Computed values

Compound, Symmetry, System, Theory, Remark, Highest-frequency Γ mode without LO–TO splitting [cm^-1], experiment
NbMo₃, P2/m, -, PET-OMAD-S (machine-learned potential), without LO-TO splitting, 255, -
Nb₃CO₂, P3̄m1, -, MACE-MPA-0 (machine-learned potential), without LO-TO splitting, 599, -
WMo2Si6, C222, -2% uniaxial strain along [100], PBEsol, without LO-TO splitting, 425, -
NbSe2, -, sheet, LDA, without LO-TO splitting, 296, -
GeZrO₄, R3̄m, -, PBEsol, without LO-TO splitting, 563, "GeZrO4 (I41/a): highest zone-centre phonon 802 cm⁻¹ (powder, Raman spectroscopy)"
TaNbP2, R-3m, -, MACE-MPA-0 (machine-learned potential), without LO-TO splitting, 365, -
Ca2ZrTiO6, P4/mmm, -, r2SCAN, without LO-TO splitting, 831, -
Y₂ScAlN₄, R3̄m, -, PET-OMat-S (machine-learned potential), without LO-TO splitting, 624, -
KAgPdBr₄, Pmmm, -, PET-MAD-S 1.6 (machine-learned potential), without LO-TO splitting, 250, -
CdZnSe₂, R3m, -, Stillinger-Weber (force field), without LO-TO splitting, 318, -
cubic niobium nitride, -, -, r2SCAN, without LO-TO splitting, 352, -
molybdenum disulfide, -, "2D form, +3% uniaxial strain along the shortest lattice vector, other dimensions fixed", PBE, without LO-TO splitting, 452, -
InNaO, P4/mmm, -, SevenNet-l3i5 (machine-learned potential), without LO-TO splitting, 294, -
Al₂InGaO₆, R3, -, PBEsol, without LO-TO splitting, 678, -
InBAs₂, P4̄m2, -, LDA, without LO-TO splitting, 584, -
LaBiAl2O6, R32, -, PET-OMat-S (machine-learned potential), without LO-TO splitting, 711, -